Simulation summary

Crystal & Space group & Case & Functional & Remark & Calculated min. direct gap [eV] & experiment \\
\hline
trigonal Al$_4$PAs$_2$Sb & P3m1 & in the Ga$_4$PAs$_2$Sb lattice & revPBE+D3(BJ) & - & 0.546 & - \\
CdZn3SeTe3 & Pmm2 & - & PBE+D3(BJ) & - & 1.018 & - \\
monoclinic SnGe$_2$Si$_3$N$_8$ & Pm & - & optB88-vdW & - & 2.319 & - \\
InScO3 & P63/mmc & on the lattice of InGaO3 & DFT-HSE06 & - & 4.673 & - \\
orthorhombic GaAlAsP & Pmm2 & +1.2% (010) biaxial strain & r2SCAN+rVV10 & - & 1.646 & - \\
tetragonal Fe$_2$Si$_3$ & P-4c2 & - & WC & - & 0.230 & - \\
monoclinic Ge$_2$Sb$_2$Te$_5$ & Cm & - & DFT-HSE06 & doubtful: the gap is so narrow that the bands may be crossed or inverted & 0.198 & Ge2Sb2Te5 (alloy, P-3m1): optical gap 0.57 eV (optical measurement) \\
tetragonal InSc$_2$N$_3$ & I4/mmm & - & HSEsol & - & 1.575 & - \\
monoclinic HfO2 & P21/c & - & DFT-r2SCAN & - & 4.701 & smallest direct gap 5.61 eV (monoclinic, powder, 300 K, diffuse reflectance) \\
K2TaNbO6 & P4/mmm & - & GW (G₀W₀@PBE) & - & 3.069 & - \\
K2ClBr & P4/mmm & at 1.5 GPa & RPBE & - & 5.090 & - \\
cubic BiZrBaNaO$_6$ & F-43m & - & HSE03 & - & 2.805 & - \\
orthorhombic Ga$_2$Ca$_5$As$_6$ & Pbam & 2 GPa & DFT-r2SCAN & - & 0.382 & - \\
LiNO3 & R-3c & +2.25% uniaxial strain along [11-20] & HSE06@PBE & - & 5.540 & - \\
β-Ga$_2$O$_3$ & C2/m & +3.38% [001]/[010] shear strain & PBEsol+D3(BJ) & - & 2.255 & unstrained Ga2O3 (β, monoclinic, C2/m): smallest direct gap 4.76 eV \\
monoclinic SnGe$_2$O$_6$ & C2 & -2% (010) biaxial strain & DFT (LDA) & doubtful: it relaxed to a cell whose proportions differ from the given one's by over 8% & 2.197 & - \\
trigonal Al$_4$GaInN$_6$ & P3m1 & - & LAK & - & 2.160 & - \\
monoclinic GeSiN$_2$O & P2$_1$ & - & r2SCAN0 & - & 6.289 & - \\
monoclinic AgLiCO$_3$ & Pm & - & DFT (LDA) & - & 2.373 & - \\
orthorhombic LiSiH$_3$O$_3$ & Pna2$_1$ & - & PBEsol0 & - & 7.205 & - \\
SnBiSbSe4 & - & sheet & DFT-HSE06 & - & 1.047 & - \\
Pb3Nb2O8 & C2 & - & mBJ & - & 4.201 & - \\
trigonal SiGe & P3m1 & - & DFT-HSE06 & - & 1.150 & - \\
La2ScAlO6 & I4/m & - & DFT-r2SCAN & - & 4.001 & - \\
trigonal Cu$_2$ClBr & P3m1 & +1.6% (0001) biaxial strain & DFT-PBE & - & 0.420 & - \\
monoclinic InScN$_2$ & C2/m & - & DFT-PBEsol & - & 1.401 & - \\
monoclinic Cs$_2$PNO$_6$ & Pm & -1% (100) biaxial strain & PBE0@PBE & - & 5.895 & - \\
tetragonal TiZr$_2$HfSe$_8$ & P-42m & - & DFT-HSE06 & - & 1.018 & - \\
monoclinic Ba$_2$Sb$_2$O$_5$ & P2$_1$/c & - & PBEsol+D3(BJ) & - & 1.667 & - \\
monoclinic NiAs$_2$ & C2/c & - & GW (G₀W₀@PBEsol) & - & 0.762 & NiAs2 (β, rammelsbergite, marcasite type, Pnnm): band gap 0.05 eV (ceramic, thermal gap, approximate, from data at 400-500 K, resistivity vs temperature) \\
phenacite-type Ge$_3$N$_4$ & - & - & PBEsol0 & - & 4.224 & - \\
cubic perovskite ScLaO$_3$ & - & - & DFT-PBE & - & 2.825 & ScLaO3 (Pnma): band gap 6.0 eV (onset of optical conductivity) \\